DFT results

Task: estimate the MACE-MPA-0 (machine-learned potential) result for C3GeSi4Sn4 (Cm) (remark: doubtful: it relaxed to a cell whose proportions differ from the given one's by over 8%).
Answer: volume 19.1 Å³ per atom

Task: estimate the DFT-LDA result for AsTe (P6_3/mmc).
Answer: volume 24.9 Å³ per atom

Task: estimate the PBE+D3(BJ) result for Hf2MoS5Se3W (Pm).
Answer: volume 20.2 Å³ per atom

Task: estimate the PET-MAD-S 1.6+D3(BJ) (machine-learned potential) result for W2Mo2S5Se3 (Cm).
Answer: volume 18.9 Å³ per atom

Task: estimate the PET-MAD-S 1.6 (machine-learned potential) result for RbAgF3 (I4/mcm) (remark: doubtful).
Answer: volume 16.6 Å³ per atom
When it is measured, the volume is 16.94 Å³/atom (diffraction).

Task: estimate the MACE-MPA-0 (machine-learned potential) result for HfZrSi2O8 (I-4).
Answer: volume 10.1 Å³ per atom

Q: What does rVV10 give for S5SeTh2 (Pm)?
A: The volume is 26.8 Å³ per atom.

Q: What does DFT-LDA give for BrIPb (P3m1)?
A: The volume is 35.7 Å³ per atom.